Within r²SCAN, Ti4AuIn3 [P4/mmm] is found to have a V/N of 18.4 Å^3/atom. Within GGA-PBEsol, WCu4 [C2/m, no. 12] is found to have a V/N of 12.5 Å^3/atom. HfZr2W3N6 [P3] was studied in GGA-PBEsol, where its V/N equals 11.5 Å^3/atom. Sc4TiIr5 [P4/mmm, no. 123] was studied in GGA-PBEsol, where its V/N equals 15.9 Å^3/atom. Within r²SCAN, Pb2ZnReO6 [I4/m, no. 87] is found to have a V/N of 12.7 Å^3/atom. Hf2Ta6SiGe3 [C2, no. 5] was studied in GGA-PBEsol, where its V/N equals 16.8 Å^3/atom. ZrTiSn [P-62m, no. 189] was studied in GGA-PBEsol, where its V/N equals 20.3 Å^3/atom. Within HSE, FrLi2P [Pmmn, no. 59] is found to have a V/N of 25.7 Å^3/atom. Ag2NiAu [Cmmm, no. 65] was studied in HSE, where its V/N equals 15.7 Å^3/atom. Within r²SCAN, ZnCdSiF8 [Cm, no. 8] is found to have a V/N of 11.2 Å^3/atom. Ac2S2Te [P-3m1, no. 164] was studied in HSE, where its V/N equals 33.2 Å^3/atom. Ti2RuFe2IrGa2 [P-4m2, no. 115] was studied in MACE-MPA-0 (machine-learned potential), where its V/N equals 13.5 Å^3/atom. Ca2Cu3InSn4 [P-4m2, no. 115] was studied in SG4, where its V/N equals 22.0 Å^3/atom. MgAg2TiS4 [I-4, no. 82] was studied in r²SCAN, where its V/N equals 22.6 Å^3/atom. InGaLu2O6 [C2/m, no. 12] was studied in HSE, where its V/N equals 11.3 Å^3/atom. Ti2Nb5Pd [I4/mmm] was studied in GGA-PBEsol, where its V/N equals 16.6 Å^3/atom. Hf4P3O [Cmmm, no. 65] was studied in GGA-PBEsol, where its V/N equals 16.0 Å^3/atom. Within r²SCAN, AgCd2GaS4 [I-42m] is found to have a V/N of 23.4 Å^3/atom. Measurements on AgCd2GaS4 (Pmn21) find a volume of 23.30 Å³/atom (293 K, diffraction). Within GGA-PBEsol, LaZrNbN3 [P2_1/m, no. 11] is found to have a V/N of 13.1 Å^3/atom. Within PET-OMat-S (machine-learned potential), PdGa [P213] is found to have a V/N of 15.3 Å^3/atom. Measurements on PdGa (P213) find a volume of 14.68 Å³/atom (295 K, diffraction). Within r²SCAN, Mo3B4 [Immm] is found to have a V/N of 9.6 Å^3/atom. Within GGA-PBEsol, YLuLa6O2 [Pmma, no. 51] is found to have a V/N of 26.2 Å^3/atom. Within r2SCAN+SOC, MgZr2Mo [P4/mmm, no. 123] is found to have a V/N of 20.6 Å^3/atom. Within PET-OMAD-S (machine-learned potential), Cd3HgSeTe3 [Cm] is found to have a V/N of 32.8 Å^3/atom.